Computed values

Within DFT-HSE06, molybdenum replacing titanium in lithium niobate-type MgTiO3 (1 in every 8 substituted) is found to have a unit cell dimension a of 5.070 Å, a c-axis lattice parameter of 13.75 Å, a mean dopant-site bond length (CN = 3) of 1.975 Å and a ΔV_atom/V_atom of 0.786 %.

Within DFT-PBEsol, Bi substituting for Sb (site 3 of 3) in Mo2Sb3 (C2/m) (1 in 18) is found to have an energy of substitution of 0.7 eV.

Within SevenNet-l3i5 (machine-learned potential), orthorhombic Nb4Co3Rh (#42) is found to have an enthalpy of formation of -0.2 eV/atom.

Within BEEF-vdW, the (10-10) surface of Os2B3 (P63/mmc) (7.6 Å film) is found to have a surface energy per unit area of 2.7 J m-2.

Within DFT-PBEsol, arsenic replacing tellurium (next to 2 Mo and 1 V) in orthorhombic V2WMoTe8 (#25) (1 in every 16 substituted) (remark: doubtful: the average over energy may be far from the value at the Fermi level itself, and can even change the other way) is found to have a degree of spin polarisation around E_F of -14.80 %.

A neutral Pd interstitial in LuPd2Si2 (I4/mmm) (25-atom cell) was studied in OFR2, where its electronic DOS in a window of about ±0.4 eV centered on the Fermi energy equals 0.444 states/eV per atom.

The (110) surface plane of cubic NbVMo2 (#225) (4.4 Å thick) was studied in DFT-HSE06, where its WF equals 4.4 eV.

Platinum replacing palladium in rhombohedral RhPd3As8 (#148) (1 in every 6 substituted) was studied in DFT-r2SCAN, where its energy of substitution equals -0.7 eV.

Within optB88-vdW, the (100) surface plane of tetragonal BaMn2PAs (#107) (3.8 Å thick) is found to have a magnetic moment of 1.1 μ_B/atom.

Neutral interstitial chlorine in trigonal TlCdCrCl6 (#149) (27 atoms per supercell) was studied in r²SCAN+rVV10, where its total spin magnetic moment of the cell equals 8 μ_B and its largest on-site spin moment equals 2.768 μ_B.

trigonal BeZn2Se3 (#156) was studied in DFT-HSE06, where its B_0 equals 67 GPa.

A neutral missing platinum atom (next to 7 Cu, 2 Ge and 3 Pt) in triclinic Pt4Cu5Ge (#2) (30-atom supercell, referenced to the pure elements) was studied in r²SCAN+D3(BJ), where its E_form equals 1.6 eV.

CoAgAl2 (I-4m2) was studied in DFT-PBEsol, where its unit cell dimension a equals 3.655 Å and its c-axis lattice parameter equals 8.143 Å.

Within DFT-PBEsol, hexagonal SrZnSn (#194) is found to have an electronic DOS in a window of about ±0.4 eV centered on the Fermi energy of 0.284 states/eV per atom.

Within DFT-HSE06, the (010) surface plane of monoclinic ScPdAu4 (#12) (8.6 Å thick) is found to have a WF of 4.8 eV.

In the lab, undoped RuAl2 (Fddd) shows a band gap of 0.3 eV (polycrystal, 95% dense, Arrhenius fit of resistivity above 500 K). Within DFT-HSE06, tellurium replacing aluminum in orthorhombic RuAl2 (#70) (1 in every 32 substituted) (remark: doubtful: the moment doesn't fit the electron count, so bands are partly filled on this k-mesh) is found to have a calculated largest energy gap near the Fermi level of 0.301 eV, a calculated energy separation between the highest filled and lowest empty states of 0.000 eV, a total spin magnetic moment of the cell of 1.25 μ_B and a largest on-site spin moment of 0.223 μ_B.